Computed values

* inverse perovskite Ba3PbO in Pm-3m: r²SCAN lattice parameter along the a axis 5.489 angstrom, mass per unit volume 6.377 g/cm³, mean NN distance 2.972 angstrom, mean interatomic distance between lead and its 12 nearest neighbouring atoms 3.881 angstrom; vs measured: a = 5.489 Å (single crystal, 295 K, single-crystal X-ray diffraction)
* AlSCl in P21/m, Si incorporated on the Al sublattice, 1-in-8 replacement: r²SCAN+D3(BJ) lattice parameter along the a axis 5.309 angstrom, b-axis lattice constant 3.729 angstrom, unit-cell edge length c 7.375 angstrom, average distance from the impurity site to the 4 nearest atoms 2.264 angstrom, volumetric strain based on volume per atom 0.804 %
* Cu10Sn3 in P63/m, Ga incorporated on the Sn sublattice, 1-in-6 replacement: r²SCAN lattice parameter along the a axis 7.204 angstrom, unit-cell edge length c 7.830 angstrom, average distance from the impurity site to the 13 nearest atoms 2.696 angstrom, volumetric strain based on volume per atom -1.801 %
* BaSrPtGe in R3m, Al incorporated on the Ge sublattice, 1-in-7 replacement: r²SCAN (remark: doubtful: the k-mesh, or the interpolation on it, may be too coarse) lattice parameter along the a axis 4.439 angstrom, unit-cell edge length c 25.62 angstrom, average distance from the impurity site to the 3 nearest atoms 2.488 angstrom, volumetric strain based on volume per atom -0.536 %
* Y5HfN6 in C2/m: r²SCAN lattice parameter along the a axis 5.906 angstrom, b-axis lattice constant 10.22 angstrom, unit-cell edge length c 5.901 angstrom, mass per unit volume 6.990 g/cm³, mean NN distance 2.344 angstrom, β (conventional cell) 109.5 °
* Si8Ge3Sn5 in P1: r²SCAN lattice parameter along the a axis 4.126 angstrom, b-axis lattice constant 9.223 angstrom, unit-cell edge length c 10.88 angstrom
* Ta5Nb3N6 in C2/m: PBEsol (remark: doubtful: the k-mesh, or the interpolation on it, may be too coarse) lattice parameter along the a axis 6.142 angstrom, b-axis lattice constant 8.586 angstrom, unit-cell edge length c 6.168 angstrom
* α-zinc phosphide in P42/nmc, Au incorporated on the Zn sublattice (site 2 of 3), 1-in-24 replacement: r²SCAN lattice parameter along the a axis 8.023 angstrom, unit-cell edge length c 11.40 angstrom, volumetric strain based on volume per atom 0.391 %
* Y2Ge2Bi in P4/mbm, Sb incorporated on the Bi sublattice, 1-in-6 replacement: r²SCAN lattice parameter along the a axis 7.658 angstrom, unit-cell edge length c 4.115 angstrom, average distance from the impurity site to the 4 nearest atoms 3.040 angstrom, volumetric strain based on volume per atom -0.495 %
* HfSn3S6Se2 in C2/m: r²SCAN lattice parameter along the a axis 12.82 angstrom, b-axis lattice constant 7.512 angstrom, unit-cell edge length c 7.395 angstrom
* CrPd4Au4 in I4/mmm: r²SCAN (remark: not the ground state) lattice parameter along the a axis 8.542 angstrom, unit-cell edge length c 3.949 angstrom, mass per unit volume 14.59 g/cm³, mean NN distance 2.793 angstrom, minimum distance between any two atoms 2.792 angstrom
* Sc4InBiN2 in Amm2: r²SCAN lattice parameter along the a axis 14.51 angstrom, b-axis lattice constant 3.334 angstrom, unit-cell edge length c 5.766 angstrom, mass per unit volume 6.329 g/cm³, mean NN distance 2.462 angstrom, mean interatomic distance between indium and its 12 nearest neighbouring atoms 3.233 angstrom